Calculated properties

Task: estimate the r2SCAN result for a freestanding sheet of MoSeTe (remark: doubtful).
Answer: ionization energy 4.90 eV

Q: What does PBEsol+D3(BJ)-ATM give for trigonal Al₃P₂As (P3m1)?
A: The volume is 20.8 Å³ per atom.

Q: What does PBE+U give for monoclinic Li₂TlVO₄ (lithium thallium vanadium oxide) (P2/c)?
A: The volume is 11.1 Å³ per atom.

Q: What does rSCAN give for a freestanding sheet of SnGeSeTe (+0.8% uniaxial strain in its plane, at right angles to a shortest lattice vector) (remark: doubtful)?
A: The ionization energy is 4.01 eV.

Task: estimate the PBEsol result for Pb2SbBr (P3m1) (remark: doubtful: the gap is so narrow that the bands may be inverted).
Answer: electron effective mass 0.36 electron masses

Task: estimate the HSE06 result for FeSi-type OsSi (P213).
Answer: calculated band gap 1.14 eV
When OsSi (P213) is measured, the band gap is 0.34 eV (direct).

Task: estimate the PBE result for monoclinic ordered Hf₀.₈Ti₀.₂N (C2/m) (remark: doubtful: it includes the strain energy of another functional's geometry).
Answer: formation energy -1.71 eV per atom

Task: estimate the LDA result for trigonal WMoSeTe₂S (P3m1).
Answer: calculated band gap 0.49 eV

Task: estimate the r2SCAN result for SrCo2 (Fd-3m).
Answer: lowest optical phonon at the zone centre (negative if imaginary) 24.65 cm⁻¹

Q: What does revPBE give for monoclinic TiSiO₄ (titanium orthosilicate) (C2) (remark: doubtful)?
A: The electron effective mass is 6.89 electron masses.

Q: What does PBEsol give for Cs2RbCl3 (I4/mmm)?
A: The volume is 39.2 Å³ per atom.

Q: What does r²SCAN+D3(BJ) give for Sb2SeTe2 (R3m) (-1% uniaxial strain along [11-20])?
A: The volume is 30.5 Å³ per atom.
Measurements on unstrained Sb2SeTe2 (R-3m) find a volume of 30.32 Å³/atom (302 K, diffraction).